Calculated properties

Crystal; Symmetry; Case; Theory; Remark; Theoretical VBM–CBM gap [eV]; lab value
Hf3ZrO8; C2/m; -; GGA-PBE; -; 3.92; -
rubidium indium zirconium oxide (RbInZr2O6); No. 121; under 4 GPa pressure; HSE06@PBE; -; 3.26; -
calcium tantalum oxide (CaTa2O6); No. 136; (100) plane strained biaxially by +1.6%; PBE0@PBE; doubtful: the k-points may have missed a band edge, or a crossing of bands; 5.03; unstrained CaTa2O6 (phase not stated): band gap 4.0 eV
La2Cl3Br3; Pm; -; GW (G0W0 from PBE); doubtful; 7.76; -
ruthenium cobalt nickel germanide (RuCoNiGe6); No. 44; at the lattice parameters of RuCoNiSi6; GGA-PBEsol; -; 0.00; -
L10 NiFe; No. 123; initial symmetry P4/mmm; GGA-PBEsol; -; 0.00; -
Zr2NTe; Pmm2; -1.5% biaxial strain in the (100) plane; GGA-PBE; -; 0.00; -
gallium nitride (GaN); -; under 10 GPa pressure; HSE; -; 3.61; GaN (P63mc) at ambient pressure: band gap 3.34 eV
α-Si3N4; -; (11-20) plane strained biaxially by +2.4%; HSE06@PBE; -; 5.98; unstrained Si3N4 (P31c): optical gap 5.6 eV (powder, diffuse reflectance edge)
Y2ScAlO6; P-6m2; -0.5% biaxial strain in the (0001) plane; DFT-LDA; -; 3.05; -
wurtzite SiC; -; -2.25% strain applied along the [11-20] axis; GFN1-xTB (tight binding); -; 2.52; unstrained SiC (2H, P63mc): band gap 3.33 eV (indirect)
molybdenum tungsten sulfide (Mo3WS8); No. 25; (010) plane strained biaxially by +1.6%; HSE06@PBE; -; 1.20; -
zinc-blende GaP; F-43m; -; WC; -; 1.47; band gap 2.24 eV (sphalerite, 298 K)
α-quartz SiO2; -; (0001) plane strained biaxially by -3%; MS2; -; 6.47; unstrained SiO2 (α-quartz, P3121): band gap 8.9 eV
TiGeSi; No. 22; under uniaxial strain of +3% in the [100] direction, other dimensions fixed; GGA-PBE; -; 0.00; -
intermetallic BaIrAgIn2; No. 107; under uniaxial strain of +1% in the [110] direction, other dimensions fixed; GGA-PBEsol; -; 0.00; -
manganese niobium phosphide (MnNbP2); No. 164; at the lattice parameters of MnVP2; WC; -; 0.00; -
cubic perovskite SrNbO3; -; (001) plane strained biaxially by +1.2%; SCAN; -; 0.00; -
yttrium aluminum oxide (YAlO3); No. 167; -; DFT-LDA; -; 5.02; -
In3Al3PAs5; No. 156; (0001) plane strained biaxially by -1.5%; HSE06@PBE; -; 1.37; -
MgZnTe2; R3m; -; LAK; -; 2.22; -
strontium titanium oxide (SrTiO3); No. 38; -; GW (G0W0 from PBE); -; 3.57; SrTiO3 (perovskite, Pm-3m): band gap 3.3 eV
SiGe; No. 44; -; HSE06@PBE; -; 1.09; Si0.5Ge0.5 (alloy, amorphous): optical gap 1.45 eV (film, hydrogenated a-Si,Ge:H, about 50 at.% Ge, glow discharge, Tauc plot)
intermetallic PtNi3; No. 65; -; PW91; -; 0.00; -
magnesium zinc oxide (Mg3ZnO4); No. 221; (001) plane strained biaxially by +1%; GGA-PBE; -; 2.00; -
InScO3; P63/mmc; -; GW (G0W0 from PBE); -; 3.59; -
cubic BaZrO3; Pm-3m; +1.6% biaxial strain in the (110) plane, other dimensions held; GW (G0W0 from LDA); -; 4.56; unstrained BaZrO3 (cubic perovskite, Pm-3m): band gap 5.3 eV
SnSi3; P-4m2; +2.4% shear strain between [001] and [100]; HSE06@PBE; -; 0.66; -
zirconium platinum silicide (ZrPtSi2); No. 31; (001) plane strained biaxially by +2.4%; GGA-PBEsol; -; 0.00; -
gallium carbide (Ga4C); No. 215; under 4 GPa pressure; SCAN; -; 0.00; -
SrAg2; Imma; +3% biaxial strain in the (001) plane; GGA-PBE; -; 0.00; -
Li5SbO; No. 216; -; PBE0; -; 2.04; -